When Ag3Cu3N2 in P-4m2 (+0.75% uniaxial strain along [110]) is calculated with PBE, the cell volume per atom is 17.1 A^3/atom. We ran MACE-MPA-0 (machine-learned potential) on NiCoFe in Imm2 (+1% [100] uniaxial strain) and found that its cell volume per atom is 11.3 A^3/atom. When Mo₄S₇Se in P3m1 (P = 1 GPa) is calculated with PBE+D3(BJ), the cell volume per atom is 17.2 A^3/atom. We ran r2SCAN+D3(BJ) on Mo₂Re₂S₃Te₅ in Pm and found that its cell volume per atom is 22.9 A^3/atom. We ran PBEsol on GaInSc₂O₆ in P-3m1 (-1% (0001) biaxial strain) and found that its cell volume per atom is 12.0 A^3/atom. We ran r2SCAN on BaPbSO6 in F-43m and found that its cell volume per atom is 15.4 A^3/atom. We ran MEAM (force field) on Fe₃Mn in P4/mmm and found that its cell volume per atom is 11.9 A^3/atom. We ran MACE-MPA-0 (machine-learned potential) on ZnHgOSe in P3m1 and found that its cell volume per atom is 19.2 A^3/atom. When RuRhGa2 in Fm-3m is calculated with LDA, the cell volume per atom is 13.1 A^3/atom. We ran PBEsol on AlB2-type hafnium diboride (+3% [0001] uniaxial strain) and found that its cell volume per atom is 9.9 A^3/atom. Experiment gives unstrained HfB2 (P6/mmm) a volume of 9.90 Å³/atom (diffraction). When AlScGa₂O₆ in P1 (+1.5% (100) biaxial strain) is calculated with PET-OMAD-S+D3(BJ) (machine-learned potential), the cell volume per atom is 10.7 A^3/atom. We ran PET-OMat-S (machine-learned potential) on HfSeO₄ in P2/m (P = 7.5 GPa) and found that its cell volume per atom is 11.9 A^3/atom. When zinc-blende ZnS is calculated with PBEsol, the cell volume per atom is 19.2 A^3/atom. In the lab, it shows a volume of 19.84 Å³/atom (diffraction). We ran PBEsol on TiPdSi2 in P21/m (-1.2% biaxial strain in the (100) plane) and found that its cell volume per atom is 14.5 A^3/atom. We ran PBE on SiZrO₄ in P-4m2 and found that its cell volume per atom is 10.6 A^3/atom. As measured, SiZrO4 (I41/amd) has a volume of 10.86 Å³/atom (diffraction). When ZnSiO3 in Imm2 is calculated with PBEsol, the cell volume per atom is 8.8 A^3/atom. Measurements on ZnSiO3 (C2/c) find a volume of 11.05 Å³/atom (diffraction). When MgK₂H₄ in I4/mmm is calculated with r2SCAN, the cell volume per atom is 15.5 A^3/atom. As measured, it has a volume of 15.82 Å³/atom (diffraction). When hexagonal InNi₂ in P6₃/mmc (P = 4.5 GPa) is calculated with r2SCAN, the cell volume per atom is 13.3 A^3/atom. When InNi2 (P63/mmc) at ambient pressure is measured, the volume is 12.97 Å³/atom (diffraction). When Ge₅SiN₈ in Pm is calculated with PBEsol, the cell volume per atom is 12.0 A^3/atom. We ran PBE on AlGaIn₂O₆ in P-6m2 (-1.5% (11-20) biaxial strain) and found that its cell volume per atom is 11.5 A^3/atom. We ran SevenNet-0 (machine-learned potential) on AlScB₂N₄ in Pm and found that its cell volume per atom is 8.6 A^3/atom. We ran PBEsol on Pt₃CaSrO₈ in R3m and found that its cell volume per atom is 13.6 A^3/atom. When ZnLi₃ in Fm-3m is calculated with PW91, the cell volume per atom is 16.5 A^3/atom. When NbTaV₂O₈ in C2/m (+1.5% (100) biaxial strain) is calculated with PET-OMat-S (machine-learned potential), the cell volume per atom is 11.7 A^3/atom.